r2SCAN+rVV10 run on Ag2 Ge1 In2 Se6 (Cc, #9) finished: energy required to separate the solid into free neutral atoms = 3.35 eV per atom
HSEsol run on B2 TlCl finished: highest Γ phonon frequency (with NAC) = 165 cm⁻¹, long-wavelength LO phonon frequency ω_LO = 165 cm⁻¹ [expt.: zone-centre LO phonon 158 cm⁻¹ (infrared reflectivity oscillator fit)]
r2SCANh run on lillianite Pb₃Bi₂S₆ (remark: it relaxed far from the starting structure) finished: theoretical energy gap = 1.4 eV
optB88-vdW run on Eu1 O1 (Fm-3m, #225) finished: effective isotropic shear modulus μ = 65.8 GPa, aggregate Young's modulus = 163 GPa, orientation-averaged Poisson's ratio = 0.241, second-order elastic constant C11 = 220 GPa, second-order elastic constant C12 = 47.9 GPa, second-order elastic constant C13 = 47.9 GPa [expt.: C11 192 GPa (single crystal, 78 K, ultrasonic velocities), C12 42.5 GPa (78 K)]
DD-RSH-CAM with spin-orbit coupling run on Bi2 Cl3 Cs3 I6 (P-3m1, #164), cell and ions relaxed in r2SCAN+rVV10 finished: theoretical minimum direct band gap = 2.78 eV [expt.: optical gap 2.07 eV]
r²SCAN run on ScF3 (Pm-3m) finished: average volume per atom = 16 Å3/atom [expt.: volume 16.15 Å³/atom (300 K, diffraction)]
vdW-DF3-opt2 run on wulfenite (PbMoO4) (I41/a) (remark: without LO-TO splitting) finished: ω_max(Γ) = 856 cm⁻¹ [expt.: highest zone-centre phonon 876 cm⁻¹ (tetragonal wulfenite, powder, Raman spectroscopy)]
HSEsol run on B2 YAu (Pm-3m, #221) finished: formation energy per atom = -0.9 eV per atom
r2SCANh run on Cu3CdTi4O12 (Im-3) finished: average volume per atom = 10 Å3/atom [expt.: volume 10.09 Å³/atom (diffraction)]
BEEF-vdW run on Mn₃Al₂Si₃O₁₂ garnet finished: lattice constant a = 11.754 Å [expt.: a = 11.621 Å (garnet, 298 K, X-ray diffraction)]
B3LYP run on sphalerite-type CdTe, cell and ions relaxed in r2SCAN+rVV10 finished: theoretical energy gap = 1.8 eV [expt.: band gap 1.45 eV (bulk)]
rVV10 run on Bi1 P1 S4 (Ibca, #73) finished: average volume per atom = 24 Å3/atom [expt.: volume 24.13 Å³/atom (diffraction)]
GGA-PBEsol run on Heusler LiPd₂Ge finished: formation energy per atom = -0.6 eV per atom
optB86b-vdW run on C15 HfCo₂ (Fd-3m, #227) finished: lattice constant a = 6.816 Å [expt.: a = 6.918 Å (C15 Cu2Mg type)]
SCAN run on eta-AuSn₄ (Ccce, #68) finished: lattice constant a = 6.498 Å, b lattice parameter = 11.855 Å, c-axis lattice parameter = 6.513 Å [expt.: a = 6.547, b = 11.757, c = 6.496 Å (X-ray diffraction, on the paper's own axes)]
r2SCAN+rVV10 run on tetragonal Mn₂Sb finished: lattice constant a = 4.096 Å, c-axis lattice parameter = 6.541 Å [expt.: a = 4.078, c = 6.557 Å (Cu2Sb type)]
BEEF-vdW run on Bi1 I1 O4 (Pca2₁, #29) finished: lattice constant a = 5.787 Å, b lattice parameter = 11.345 Å, c-axis lattice parameter = 5.852 Å [expt.: a = 5.658, b = 11.039, c = 5.748 Å (296 K, diffraction, on the paper's own axes)]
vdW-DF-cx, Reuss's bound, as under hydrostatic pressure run on Y-124 (Ba₂YCu₄O₈) finished: compression modulus = 116 GPa [expt.: bulk modulus 106 GPa (Birch equation fit to low-pressure data, with B'=39, neutron diffraction under pressure)]
HSE06+D3 run on Ni31 Si12 (P321, #150) finished: formation energy per atom = -0.6 eV per atom [expt.: formation enthalpy -1850 kJ/mol]
r2SCAN+D3 run on CoP (Pnma) finished: spin moment per Co atom = 0.30 μ_B
GGA-PBE run on P2 Se6 Sn2 (P2₁/c, #14) finished: formation energy per atom = -0.3 eV per atom
r2SCAN+rVV10 run on CeRu2Si2 (I4/mmm) finished: lattice constant a = 4.189 Å, c-axis lattice parameter = 9.672 Å [expt.: a = 4.19, c = 9.78 Å]
r2SCAN+D4 run on 1T-TiS₂ (P-3m1, #164) finished: lattice constant a = 3.414 Å, c-axis lattice parameter = 5.790 Å [expt.: a = 3.411 Å (powder X-ray diffraction)]
optB86b-vdW run on K (Im-3m) finished: longitudinal acoustic velocity (v_L) = 2.46 km s⁻¹, v_T = 1.20 km s⁻¹, Debye temperature = 91.3 K [expt.: longitudinal speed of sound 2600 m/s, transverse speed of sound 1.12 km/s (cubic, 0 K), Debye temperature 100 K (approximate value)]
revPBE+D3 run on Ba2 Gd1 In1 Te5 (Cmc2₁, #36) finished: lattice constant a = 4.526 Å, b lattice parameter = 19.910 Å, c-axis lattice parameter = 13.969 Å [expt.: a = 4.501, b = 20.064, c = 14.078 Å (153 K, diffraction, on the paper's own axes)]
RPBE run on Mo1 O5 V1 (P4/n, #85) finished: spin moment per V atom = 0.53 μ_B [expt.: ordered moment 0.41 μB (for V, 2 K, neutron powder diffraction)]
CAM-B3LYP run on chalcopyrite AgFeSe₂ (I-42d, #122), structure relaxed at the r²SCAN level finished: theoretical minimum direct band gap = 4.40 eV
DFT-LDA run on rock salt KBr (Fm-3m, #225) finished: second-order elastic constant C33 = 50.3 GPa, second-order elastic constant C44 = 5.1 GPa, second-order elastic constant C66 = 5.1 GPa [expt.: C44 5.1 GPa (cubic, single crystal, 298 K)]
SCAN run on perovskite KMgF₃ (remark: without LO-TO splitting) finished: ω_max(Γ) = 498 cm⁻¹ [expt.: highest zone-centre phonon 457 cm⁻¹ (at room temperature, by far-infrared reflectivity, on a single crystal)]
DFT-LDA run on inverse Heusler Fe2CoSi (F-43m) finished: lattice constant a = 5.475 Å [expt.: a = 5.64 Å (polycrystal, 295 K, powder X-ray diffraction)]
PBE0 run on sursassite (Mn₂Al₃Si₃O₁₁(OH)₃) finished: lattice constant a = 8.662 Å, b lattice parameter = 5.751 Å, c-axis lattice parameter = 9.689 Å, lattice angle β = 109.30 degrees
vdW-DF2 run on Cu2 O2 Pb1 (C2/c, #15) finished: average volume per atom = 17 Å3/atom [expt.: volume 15.08 Å³/atom (diffraction)]